DFT results

compound & symmetry & case & method & result & experiment \\
\hline
Rh9NiCr2 & P4/mmm & - & r2SCAN & average volume of chromium atoms by Bader partitioning 9.5 Å³; average volume of nickel atoms by Bader partitioning 10.5 Å³; average volume of rhodium atoms by Bader partitioning 14.6 Å³ & - \\
Rh4La2LiAs3 & P-4m2 & - & r2SCAN & mean Bader effective charge Q_B of Li 0.84 e; mean Bader effective charge Q_B of La 1.57 e; mean Bader effective charge Q_B of Rh -0.65 e; mean Bader effective charge Q_B of As -0.46 e & - \\
SnLa5Si2 & I4/mcm & - & r2SCAN & ρ × λ (worst axis) 49.8 ×10⁻¹⁶ Ω m²; degree of spin polarization of the current 24 % & - \\
Zr2MgSc2 & P-3m1 & - & r2SCAN & average volume of scandium atoms by Bader partitioning 18.0 Å³; average volume of magnesium atoms by Bader partitioning 28.1 Å³; average volume of zirconium atoms by Bader partitioning 27.9 Å³ & - \\
lithium zinc thiophosphate & I-4 & - & GW (G0W0 from r²SCAN) & theoretical bandgap 4.63 eV & band gap = 3.38 eV (powder, optical gap) \\
MgNi4Rh & F-43m & - & r²SCAN with spin–orbit coupling & m_orb(Ni) for M ∥ a 0.039 μ_B; m_orb(Rh) for M ∥ a 0.088 μ_B & - \\
TiGaCs2Cl6 & Immm & - & r²SCAN+U+rVV10 & shortest Ti–Cl distance 2.43 Å; shortest Ga–Cl distance 2.83 Å; shortest Cs–Cl distance 3.71 Å & - \\
Pr3Pt3Sb4 & I-43d & 121Sb Mössbauer spectrum & r2SCAN & Sb Mössbauer isomer shift with respect to InSb 0.49 mm/s; antimony nuclear quadrupole coupling e²Qq 5.82 mm/s; electric field gradient (EFG) V_zz at antimony nuclei -13.3 ×10²¹ V/m²; EFG asymmetry parameter η at the Sb site 0.00 & - \\